{"formula": "AuBiH4", "sg": "Cmmm", "xc": "PBE+D3(BJ)", "heat of formation [eV/atom]": 0.4}
{"formula": "aragonite-type lead(II) carbonate", "xc": "r²SCAN+rVV10", "electron effective mass m* [m0]": 0.61}
{"formula": "cobalt(II) aluminate (CoAl2O4)", "sg": "Fd-3m, No. 227", "case": "biaxially strained by +3.6% in the (001) plane, cell otherwise fixed", "xc": "PBEsol", "calculated smallest direct gap [eV]": 0.884, "measured": "CoAl2O4 (Fd-3m): band gap 3.9 eV (powder, nanostructure, diffuse reflectance)"}
{"formula": "NbWAl2N4", "sg": "P3m1, No. 156", "xc": "PET-MAD-S 1.6 (machine-learned potential)", "V/N [Å³ per atom]": 11}
{"formula": "In2ScAlO6", "sg": "R-3", "xc": "PBEsol", "ρ [g/cm3]": 5.888, "average nearest-neighbor distance [Å]": 1.976, "cell parameter a [Å]": 5.363, "unit cell dimension c [Å]": 13.50, "mean In-site bond distance (CN = 3) [Å]": 2.096}
{"formula": "MgPd", "sg": "Pm-3m, No. 221", "case": "at the lattice parameters of MgAg", "xc": "optB88-vdW", "remark": "doubtful", "mean Fermi velocity ⟨v_F⟩ [10⁵ m/s]": 6.869}
{"formula": "InGaO3", "sg": "R3c, No. 161", "case": "uniaxial [11-20] strain of +0.8%", "xc": "HSE06@PBE", "calculated electronic band gap [eV]": 3.3, "measured": "unstrained InGaO3 (β-Ga2O3 type, C2/m): band gap 3.3 eV (approximate)"}
{"formula": "TaWS2Se2", "sg": "P3m1, No. 156", "case": "(0001) in-plane biaxial strain of +2.4%", "xc": "LDA", "calculated electronic band gap [eV]": 0.0}
{"formula": "SrSiSb", "sg": "R3, No. 146", "case": "0.5 GPa", "xc": "PBE", "calculated electronic band gap [eV]": 0.0}
{"formula": "WMoS2Se2", "sg": "P3m1", "case": "+1.2% biaxial strain in the (0001) plane", "xc": "TASK", "calculated smallest direct gap [eV]": 1.470, "measured": "WMoS2Se2 (alloy, P63/mmc): optical gap 1.74 eV (nanostructure, UV-Vis absorbance)"}
{"formula": "HfAsI", "sg": "P3m1, No. 156", "case": "(0001) in-plane biaxial strain of +1%", "xc": "PBE+D3(BJ)", "energy difference ΔE with respect to the unstrained lattice [meV/atom]": 1.737, "mean in-plane stress σ_∥ (positive = tensile) [GPa]": 1.039}
{"formula": "ScAl5N6", "sg": "C2/m, No. 12", "case": "[010] axis strained by +2%, remaining dimensions unchanged", "xc": "HSE06", "calculated smallest direct gap [eV]": 4.424}
{"formula": "HfTi2MoSi8", "sg": "Pm, No. 6", "xc": "PBEsol", "DOS near E_F (about ±0.4 eV) [states/eV per atom]": 0.441}
{"formula": "Ag2FBr", "sg": "Pmmn, No. 59", "xc": "PET-MAD-S 1.6 (machine-learned potential)", "remark": "without LO-TO splitting", "top zone-centre optical mode [1/cm]": 206}
{"formula": "HfSiC2", "sg": "P3m1, No. 156", "xc": "PBEsol", "harmonic mean of the directional hole effective masses [m0]": 1.043, "Voigt–Reuss–Hill shear modulus [GPa]": 42.97, "Young's modulus E in the Hill approximation [GPa]": 119.2, "c11 [GPa]": 301.8, "c12 [GPa]": 99.92}
{"formula": "ordered Sn0.5Si0.5O2", "sg": "I4_1md, No. 109", "case": "at the lattice parameters of SnGeO4", "xc": "PBE", "remark": "doubtful", "direction-averaged optical dielectric constant": 4.533, "zero-frequency electronic refractive index (directional average)": 2.129}
{"formula": "TiTaO4", "sg": "Pnc2, No. 30", "xc": "PBEsol", "DOS near E_F (about ±0.4 eV) [states/eV per atom]": 0.509, "spin polarization ratio near the Fermi energy [%]": 60.46, "highest spin magnetic moment among all atomic sites [μ_B]": 0.486}
{"formula": "HfVO4", "sg": "P-42_1m, No. 113", "case": "(001) in-plane biaxial strain of +2%", "xc": "PBEsol", "cell parameter a [Å]": 4.777, "unit cell dimension c [Å]": 6.016, "ρ [g/cm3]": 7.099, "average nearest-neighbor distance [Å]": 1.948, "shortest Hf–X distance (X in the first shell) [Å]": 2.063, "longest Hf bond length in the first coordination shell [Å]": 2.113}
{"formula": "HfRuN", "sg": "Pm, No. 6", "xc": "r²SCAN", "V/N [Å³ per atom]": 13}
{"formula": "orthorhombic diantimony triselenide", "sg": "Pnma, No. 62", "case": "(100) in-plane biaxial strain of +3%", "xc": "PBE+D3(BJ)", "V/N [Å³ per atom]": 27, "measured": "unstrained Sb2Se3 (Pnma): volume 26.92 Å³/atom (diffraction)"}
{"formula": "Li4AsH", "sg": "I4_1/a, No. 88", "xc": "PW91", "calculated electronic band gap [eV]": 1.0}
{"formula": "Ta2MoN3", "sg": "P-6m2, No. 187", "xc": "SevenNet-l3i5 (machine-learned potential)", "Voigt–Reuss–Hill shear modulus [GPa]": 126.2, "Young's modulus E in the Hill approximation [GPa]": 336.0, "c11 [GPa]": 522.7, "c12 [GPa]": 297.4, "c13 [GPa]": 148.2, "c33 [GPa]": 763.7}
{"formula": "Li2Ag3", "sg": "I4/mmm, No. 139", "xc": "r²SCAN", "remark": "doubtful: the k-mesh, or the interpolation on it, may be too coarse", "DOS near E_F (about ±0.2 eV) [states/eV per atom]": 0.268}
{"formula": "FePb3S4", "sg": "Cmmm, No. 65", "xc": "PBEsol", "net magnetic moment μ [μB per atom]": 0.5}